Computed values

Calculations on neutral antisite Ni on the Mg sublattice in Mg2Ni3B in #166 (supercell size: 24 atoms) with HSE06 yield a density of states within about 0.4 eV of the Fermi level of 0.367 states/eV per atom.
With mTASK, we obtain for a S substitutional on Te in Sb3Te2Se2 in #12 (8.33% S doping) (remark: doubtful: the cells may differ in a second way, such as a distortion that only some of them made, so their differences needn't come from the stated change) a density of states within about 0.4 eV of the Fermi level of 0.252 states/eV per atom.
Calculations on a Ta substitutional on Mo (site 1 of 3) in W2Mo5C7 in #187 (6.67% Ta doping) with r2SCAN+SOC yield a density of states within about 0.4 eV of the Fermi level of 0.226 states/eV per atom.
Calculations on a Cl substitutional on Te (next to 6 Te) in PbTe3 in #129 (1-in-24 replacement) with vdW-DF yield a density of states within about 0.4 eV of the Fermi level of 0.446 states/eV per atom.
Calculations on Zn substituting for Ge (6-fold site) in Ca3Mg4Ge4 in C2/m (1 in 12) with HSE06 yield a density of states within about 0.4 eV of the Fermi level of 0.196 states/eV per atom.
Calculations on ordered IrGa0.75Al0.25 in #123 with r2SCAN+SOC yield a density of states within about 0.4 eV of the Fermi level of 0.298 states/eV per atom.
With OFR2, we obtain for ordered ZrW0.5Mo0.5S4 in #25 a density of states within about 0.4 eV of the Fermi level of 0.554 states/eV per atom.
When YCo5 (P6/mmm) is measured, the ordered moment is 1.72 μB (for Co, polarized neutron diffraction). With r2SCAN, we obtain for YCo5 in #191 a density of states within about 0.4 eV of the Fermi level of 1.088 states/eV per atom, a spin polarisation near the Fermi level of -71.19 % and a largest spin moment on one atom of 1.861 μB.
With r2SCAN, we obtain for an In substitutional on Al in CaAu2Al in #62 (1-in-8 replacement) a density of states within about 0.4 eV of the Fermi level of 0.325 states/eV per atom.
With r2SCAN, we obtain for Mo3GaB3 in #44 a density of states within about 0.4 eV of the Fermi level of 0.356 states/eV per atom.
With HSE06, we obtain for Lu substituting for Y in Y4ScSe4 in I4/m (1 in 16) a density of states within about 0.4 eV of the Fermi level of 0.535 states/eV per atom.
Calculations on a Pb substitutional on Ag in YbAg2Si2 in #139 (1-in-10 replacement) with r2SCAN (remark: doubtful: the average over energy may be far from the value at the Fermi level itself, and can even change the other way) yield a density of states within about 0.4 eV of the Fermi level of 2.240 states/eV per atom.
Calculations on NbAlCo2 in I-4m2 with SG4 yield a density of states within about 0.4 eV of the Fermi level of 0.772 states/eV per atom.
With r2SCAN+SOC, we obtain for neutral antisite Al on the Pt sublattice (next to 8 Al and 2 Ir) in IrPt2CuAl8 in #21 (supercell size: 36 atoms) a density of states within about 0.4 eV of the Fermi level of 0.379 states/eV per atom.
With N12, we obtain for ZrV2B2 in I4/mmm a density of states within about 0.4 eV of the Fermi level of 0.537 states/eV per atom.
With mBEEF, we obtain for ordered Y3Au2Al0.5Ga0.5 in #139 a density of states within about 0.4 eV of the Fermi level of 0.515 states/eV per atom and an energy of mixing from Y3Au2Al and Y3Au2Ga in the P4/mmm structure of 4.399 meV/atom.
Calculations on La4AgAuSi4 in Cm with r2SCAN yield a density of states within about 0.4 eV of the Fermi level of 0.630 states/eV per atom and an energy of mixing from La2AgSi2 and La2AuSi2 in the C2/m structure of 1.935 meV/atom.
Calculations on Ta substituting for Ag (site 2 of 2) in 4H-Ag in P63/mmc (1 in 36) with PBEsol yield a density of states within about 0.4 eV of the Fermi level of 0.356 states/eV per atom.
Calculations on In2ScAg2Pd in I4/mmm with OFR2 yield a density of states within about 0.4 eV of the Fermi level of 0.301 states/eV per atom.
With HSE06, we obtain for TiV2Si6 in #21 a density of states within about 0.4 eV of the Fermi level of 0.255 states/eV per atom.
Calculations on Ga substituting for Ta (site 1 of 3) in TaSe2 in P-6m2 (6.25% Ga) with HSE06+D3(BJ) yield a density of states within about 0.4 eV of the Fermi level of 0.440 states/eV per atom.
Calculations on a neutral Zn-on-Au antisite (site 2 of 6) in SrAu10Zn2 in P-1 (26-atom cell) with HSE06 yield a density of states within about 0.4 eV of the Fermi level of 0.242 states/eV per atom.
Calculations on Cr substituting for V in V2Ir9Zn in P4/mmm (1 in 8) with PBEsol yield a density of states within about 0.4 eV of the Fermi level of 0.782 states/eV per atom.
Calculations on Y substituting for Nb (5-fold site) in gamma-Nb4N3 in I4/mmm (1 in 20) with PBEsol yield a density of states within about 0.4 eV of the Fermi level of 0.414 states/eV per atom.
With PBEsol, we obtain for MgRuAs in #62 a density of states within about 0.4 eV of the Fermi level of 0.447 states/eV per atom.
With HSE06, we obtain for Ti2Ru in #63 a density of states within about 0.4 eV of the Fermi level of 0.538 states/eV per atom.
Calculations on a Sn substitutional on In (next to 4 As) in In4AlN2As3 in #8 (1-in-12 replacement) with r2SCAN+SOC yield a density of states within about 0.4 eV of the Fermi level of 0.095 states/eV per atom.
Calculations on O substituting for S in RhBiS2 in R-3m (1 in 14) with HSE06 yield a density of states within about 0.4 eV of the Fermi level of 0.124 states/eV per atom.
With SG4, we obtain for a neutral Ta monovacancy (next to 2 Ir and 6 Mo) in Ta4Mo3Ir in #47 (supercell size: 32 atoms) a density of states within about 0.4 eV of the Fermi level of 0.675 states/eV per atom.
Calculations on NbNi4Ag in #216 with PBEsol yield a density of states within about 0.4 eV of the Fermi level of 0.747 states/eV per atom, a shear modulus (Hill average) of 103.4 GPa, a Young's modulus (Hill average) of 268.4 GPa, an elastic constant C11 of 335.0 GPa, an elastic constant C12 of 164.2 GPa and an elastic constant C44 of 117.5 GPa.
Calculations on YbPtGe in #62 with PBEsol yield a density of states within about 0.4 eV of the Fermi level of 3.745 states/eV per atom.
With LDA, we obtain for Al substituting for Zn in La6ZnBi2 in P-62m (16.7% Al) (remark: doubtful: the cells may differ in a second way, such as a distortion that only some of them made, so their differences needn't come from the stated change) a density of states within about 0.4 eV of the Fermi level of 1.221 states/eV per atom.